Within DFT (PBE), BeZnS₂ [P4̄m2] (-2.4% uniaxial strain along [100]) is found to have a calculated smallest direct gap of 3.095 eV.
Within DFT-LDA, antifluorite sodium telluride (-1% uniaxial strain along [001]) is found to have a strain energy of 0.280 meV/atom and a uniaxial stress (tension positive) of -0.293 GPa.
Within DFT (PBE), rock salt rubidium hydride is found to have a polycrystalline shear modulus in the Voigt-Reuss-Hill approximation of 8.59 GPa, a Young's modulus E in the Hill approximation of 20.62 GPa, a C11 of 24.37 GPa, a C12 of 5.04 GPa and a C44 of 7.93 GPa.
Within DFT (PBE), SrZn2As2 [P-3m1] is found to have a polycrystalline shear modulus in the Voigt-Reuss-Hill approximation of 32.19 GPa, a Young's modulus E in the Hill approximation of 80.69 GPa, a C11 of 110.5 GPa, a C12 of 28.15 GPa and a C13 of 28.84 GPa.
Al₂GaN₃ [Immm] was studied in DFT (PBEsol), where its cell volume per atom equals 8.7 Å³ per atom.
zinc blende aluminium phosphide [F4̄3m] was studied in SCAN, where its hole effective mass mh* harmonically averaged over directions equals 0.364 m_e.
ZrHfN₂ [P6̄m2] was studied in DFT (PBEsol) (remark: doubtful), where its phonon-limited electrical resistivity ρc at 300 K equals 7.715 μΩ·cm.
Within DFT (r2SCAN), fcc aluminum (-1% biaxial strain in the (110) plane) (remark: doubtful: the k-mesh, or the interpolation on it, may be too coarse) is found to have a cell volume per atom of 15.8 Å³ per atom. Measurements on unstrained Al (Fm-3m) find a volume of 16.60 Å³/atom (diffraction).
zinc-blende CdTe [F-43m] was studied in PBE+D3(BJ)+SOC, where its hole effective mass mh* harmonically averaged over directions equals 0.094 m_e. As measured, it has a hole mass of 0.75 m_e (zincblende, 300 K).
TaWMo2 [Fm-3m] was studied in DFT (r2SCAN) (remark: without LO-TO splitting), where its top zone-centre optical mode equals 238 cm^-1.
YB₂C₂ [P4/mbm] was studied in DFT-LDA, where its electronic DOS in a window of about ±0.2 eV centered on the Fermi energy equals 0.171 states/eV per atom.
AuCu I (+1.5% biaxial strain in the (001) plane, other dimensions held) was studied in PBEsol+D3(BJ), where its electronic DOS in a window of about ±0.2 eV centered on the Fermi energy equals 0.309 states/eV per atom, its mean magnitude of the group velocity on the Fermi surface equals 11.01 10⁵ m/s, its strain energy equals 7.038 meV/atom and its mean in-plane stress σ∥ (positive = tensile) equals 5.630 GPa.
Within DFT (PBEsol), TiWN [P4/nmm] is found to have a cell volume per atom of 11.7 Å³ per atom.
hcp metallic lithium (-3% uniaxial strain along [0001]) was studied in revPBE+D3(BJ), where its ab-plane ρ × λ equals 9.125 10⁻¹⁶ Ω m² and its ρ0λ along c equals 8.301 10⁻¹⁶ Ω m².
Within DFT (PBEsol), Ti₂VCN₂ [P3m1] is found to have an electronic DOS in a window of about ±0.2 eV centered on the Fermi energy of 0.442 states/eV per atom, a polycrystalline shear modulus in the Voigt-Reuss-Hill approximation of 208.1 GPa, a Young's modulus E in the Hill approximation of 508.2 GPa, a C11 of 570.9 GPa, a C12 of 151.8 GPa and a C13 of 185.8 GPa.
Within DFT (PBEsol), wurtzite boron phosphide (-3.6% biaxial strain in the (11-20) plane, other dimensions held) is found to have a mean nearest-neighbor separation of 1.896 Å, a smallest first-neighbour distance of boron of 1.896 Å and a longest B–neighbour distance in the first coordination sphere of 1.918 Å.
KNaTe [P4/nmm] was studied in DFT-LDA, where its ΔHf equals -1.02 eV per atom.
Within DFT (PBEsol), ScGaN2 [R-3m] (at 16 GPa) (remark: without LO-TO splitting) is found to have a top zone-centre optical mode of 691 cm^-1.
Within DFT-LDA, ZrS [P4/nmm] (+6.75% shear strain between [100] and [001]) is found to have an electronic DOS in a window of about ±0.2 eV centered on the Fermi energy of 0.650 states/eV per atom.
cubic cesium silver antimony chloride was studied in HSE06@PBE, where its calculated bandgap energy equals 2.28 eV.
CaHgO₂ [R3̄m] was studied in DFT (PBEsol), where its min. optical phonon freq. at Γ (imag. as negative) equals 115.0 cm^-1, its average high-frequency dielectric constant equals 4.277, its lattice thermal conductivity at 300 K, averaged over x, y and z equals 15.45 W m⁻¹ K⁻¹, its phonon thermal conductivity perpendicular to the c-axis at 300 K equals 13.19 W m⁻¹ K⁻¹, its c-axis κ_lat at 300 K equals 19.97 W m⁻¹ K⁻¹ and its directionally averaged lattice thermal conductivity at 300 K without isotope scattering equals 15.72 W m⁻¹ K⁻¹.
Na₃LiTe₂ [Pn3̄m] was studied in PET-OMAD-S (machine-learned potential), where its cell volume per atom equals 29.7 Å³ per atom.
Within PET-OMat-S (machine-learned potential), AgRu₃ [I4/mmm] is found to have a bulk modulus B0 of 240 GPa.
Within DFT (PBEsol), zinc blende aluminum nitride is found to have a bulk modulus B0 of 202 GPa. Experiment gives AlN (hexagonal, P63mc) a bulk modulus of 207.9 GPa.